Formula	Symmetry	Case	Method	Remark	Result	measured
GaBP2	R3m	-	SevenNet-0 (machine-learned potential)	-	bulk modulus 101 GPa	-
KFeCr2O8	C2/m	-	DFT (PBE)	-	net magnetic moment 0.42 μB/atom	-
MoReSe4	P-6m2	-	MS2	-	density of states within about 0.2 eV of the Fermi level 0.554 states/eV per atom; spin polarisation near the Fermi level 15.95 %; largest spin moment on one atom 0.351 μB	-
In2TiMoO6	P4/mmm	on the lattice of Li2TiMoO6	DFT (PBE)	doubtful	density of states within about 0.2 eV of the Fermi level 0.452 states/eV per atom	-
BaZnOS	Cmcm	+3.6% biaxial strain in the (100) plane	DFT (PBEsol)	-	lattice constant a 3.843 Å; lattice constant b 13.24 Å; lattice constant c 6.281 Å; density 5.212 g/cm³; mean distance to the nearest neighbour 2.299 Å; shortest distance from S to its first shell of neighbours 2.306 Å	BaZnOS (Cmcm): a = 3.962, b = 12.854, c = 6.117 Å (240 K, diffraction, on the paper's own axes)
Li3Co2VO6	C2/m	-3% uniaxial strain along [010]	DFT (PBEsol)	-	net magnetic moment 0.17 μB/atom	-
Ta2VTiSi4	Pmm2	-	SCAN	-	density of states within about 0.2 eV of the Fermi level 0.423 states/eV per atom	-
Li2Nb4O11	C2/m	-	DFT (PBEsol)	doubtful	hole mass (harmonic mean over directions) 2.429 m_e	-